Simulation summary

[GGA-PBEsol] AcScTeO6 (space group P312): hole effective mass (harmonic mean over directions) = 1.657 m_0, shear modulus (VRH average) = 51.27 GPa, Hill Young's modulus EH = 135.4 GPa, stiffness matrix element C11 = 223.1 GPa, stiffness matrix element C12 = 111.9 GPa
[r²SCAN] Ir2Ru (space group Immm, no. 71): bulk resistivity at room temperature = 7 μΩ-cm
[r²SCAN] YPt2Si2 (space group I4/mmm, no. 139): formation energy from the elements = -1.1 eV atom⁻¹
[HSE] CuAgGa2Br8 (space group C2), at 4.5 GPa: calculated minimum direct band gap = 3.457 eV
[r²SCAN] NiPt2Au9 (space group C2/m, no. 12), +3% isotropic strain within the (001) plane: atomic volume = 17 Å^3/atom
[GGA-PBEsol] Cd3PbSn2S6 (space group Pm): compression modulus = 54 GPa
[MS-B86bl] ScSe2 (space group P-1): atomic volume = 25 Å^3/atom
[rVV10] Sn7GeAs8Se8 (space group P2, no. 3): hole effective mass (harmonic mean over directions) = 0.552 m_0, shear modulus (VRH average) = 11.37 GPa, Hill Young's modulus EH = 29.69 GPa, highest phonon frequency at q = 0 for the cell used in the calculation = 258.7 cm-1, ΔH_mix relative to GeAsSe (Pnna) and SnAsSe (Pnna) = 3.266 meV per atom, ν (Hill average) = 0.305
[rVV10] Hf3S4Te2 (space group C2/m, no. 12), -1% isotropic strain within the (100) plane: unit-cell parameter a = 15.36 angstrom, cell parameter along the b axis = 3.702 angstrom, unit-cell parameter c = 8.817 angstrom, crystallographic density Dx = 6.379 g cm⁻³, average nearest-neighbor distance ⟨dNN⟩ = 2.615 angstrom, d_min(Hf–first shell) = 2.514 angstrom
[HSE] In3P2 (space group R-3m, no. 166), in the unit cell of In3As2 (remark: without LO-TO splitting): highest optical phonon frequency at Γ = 196 cm-1
[r²SCAN] germanium disulfide (space group Fdd2, no. 43): atomic volume = 28 Å^3/atom; vs measured: volume 24.82 Å³/atom (diffraction)
[r²SCAN] In2Ga2Al3Sb7 (space group R3m, no. 160): lowest zone-center optical phonon frequency (negative if imaginary) = 25.40 cm-1, average lattice thermal conductivity at 300 K = 14.80 W m⁻¹ K⁻¹, κL (⊥ c, 300 K) = 17.85 W m⁻¹ K⁻¹, lattice thermal conductivity in the c direction at 300 K = 8.688 W m⁻¹ K⁻¹, direction-averaged lattice contribution to the thermal conductivity at 300 K with every element isotopically pure = 15.06 W m⁻¹ K⁻¹
[Stillinger-Weber (force field)] Cd2Hg3S3Se2 (space group Imm2), -2.4% biaxial strain in the (001) plane: atomic volume = 26 Å^3/atom
[r²SCAN+rVV10] WMo3Te8 (space group Imm2, no. 44), +1.5% isotropic strain within the (010) plane: unit-cell parameter a = 3.595 angstrom, cell parameter along the b axis = 28.15 angstrom, unit-cell parameter c = 6.227 angstrom, crystallographic density Dx = 7.866 g cm⁻³, average nearest-neighbor distance ⟨dNN⟩ = 2.731 angstrom, d_min(Mo–first shell) = 2.731 angstrom
[PBEsol+D3] Se2S (space group C2, no. 5), -1.2% isotropic strain within the (010) plane: calculated minimum direct band gap = 1.513 eV
[r²SCAN] cadmium diarsenide (space group I4122, no. 98): atomic volume = 25 Å^3/atom
[r²SCAN] VAu4 (space group I4/mmm), -3% biaxial strain in the (001) plane: out-of-plane strain ε⊥ for the (001) orientation = 4.855 %
[HSE] LaHf2Ni (space group P4/mmm, no. 123) (remark: without LO-TO splitting): highest optical phonon frequency at Γ = 141 cm-1
[r²SCAN] CaRh2GaGe (space group I4mm, no. 107): out-of-plane (c-axis) ρλ product = 11.69 10⁻¹⁶ Ω m²
[HSE] InBi3Ta4O16 (space group P1, no. 1): formation energy from the elements = -2.3 eV atom⁻¹
[SevenNet-0 (machine-learned potential)] eta-Ti3N2 (space group R-3m, no. 166): atomic volume = 11 Å^3/atom
[r²SCAN] MgCd3SeTe3 (space group Pmm2, no. 25), under uniaxial strain of +1% in the [010] direction: static k value = 10
[r²SCAN] HfZrMoRh (space group F-43m, no. 216): bulk resistivity at room temperature = 12 μΩ-cm
[r²SCAN] LuTiNO2 (space group I212121), on the lattice of LaTiNO2 (remark: doubtful: two programs disagree under PBEsol): lowest zone-center optical phonon frequency (negative if imaginary) = -128.0 cm-1